DFT results

Compound, Space group, System, Functional, Remark, Result, observed
Na5FeGe2O8, C2, -, DFT (r2SCAN), -, net magnetization 0.31 Bohr magnetons per atom, -
Al₂AsSb, P4̄m2, under uniaxial strain of -2% in the [100] direction, DFT-PBEsol, -, unit-cell parameter c 5.975 Å; D_calc 4.055 g/cm^3; mean nearest-neighbour (NN) spacing 2.521 Å; shortest Al–neighbor distance in the first coordination shell 2.484 Å; maximum first-shell bond length around aluminum 2.626 Å; average strain perpendicular to the loading direction 0.512 %, -
AlZnRe₂Mo₂, Cm, +3.6% (100) biaxial strain, DFT-PBE, -, calculated Eg 0.00 eV, -
Co₄Mn₃LiO₁₂, Im3̄, -, DFT (r2SCAN), -, largest local spin magnetic moment μ_spin 3.770 μ_B, -
CdHgSTe, Pmm2, -, PET-MAD-S 1.6 (machine-learned potential), without LO-TO splitting, maximum zone-center phonon frequency (no LO-TO splitting) 234 cm⁻¹, -
RbMnOF3, Pbam, -, PBE+U, -, atomic volume 16.2 Å³ per atom, -
PbGeCSi, P3m1, -3.6% (0001) biaxial strain, DFT-PBE, doubtful: it includes the strain energy of another functional's geometry, energy difference ΔE with respect to the unstrained lattice 72.54 meV/atom, -
PtNi, R3̄m, under uniaxial strain of -1.2% in the [0001] direction, DFT-PBEsol, -, "near-Fermi-level density of states (DOS, window half-width ≈ 0.2 eV) 1.466 states/eV per atom; mean magnitude of the group velocity on the Fermi surface 3.328 10⁵ m/s; spin polarization near the Fermi level -61.46 %; largest local spin magnetic moment μ_spin 0.765 μ_B; energy difference ΔE with respect to the unstrained lattice 2.052 meV/atom; axial stress under uniaxial loading (tensile positive) -4.183 GPa", "unstrained Ni0.5Pt0.5 (alloy, Fm-3m): ordered moment 0.28 μB (for Ni, magnetic diffuse neutron scattering)"
Na₂Cs₂Sb₂O₅, Cm, +2% (010) biaxial strain, MACE-MPA-0 (machine-learned potential), -, energy difference ΔE with respect to the unstrained lattice 2.036 meV/atom; ⟨σ∥⟩ (tension positive) 0.617 GPa, -
MgZn3O4, P3m1, -, DFT-PBEsol, -, atomic volume 11.9 Å³ per atom, -
ZrAsBr, -, "sheet, +4% biaxial strain in its plane", DFT-PBEsol, -, calculated Eg 1.85 eV, -
PbSi₇, Cm, -, DFT-PBEsol, -, formation energy per atom 0.18 eV atom⁻¹, -
CoPd2Ni3, C2, -1% uniaxial strain along [001], DFT-PBEsol, -, atomic volume 12.0 Å³ per atom, -
Zr₃Si₃N₈, R3, -2.4% (0001) biaxial strain, DFT (r2SCAN), -, energy difference ΔE with respect to the unstrained lattice 15.15 meV/atom; ⟨σ∥⟩ (tension positive) -8.699 GPa, -
Ti2SiO6, C2, -, DFT (r2SCAN), doubtful, hole eff. mass (directional harmonic avg.) 2.268 mₑ, -
γ-gallium selenide, R3m, -2% (0001) biaxial strain, PBE+D3, -, atomic volume 24.5 Å³ per atom, unstrained GaSe (P63/mmc): volume 24.13 Å³/atom (diffraction)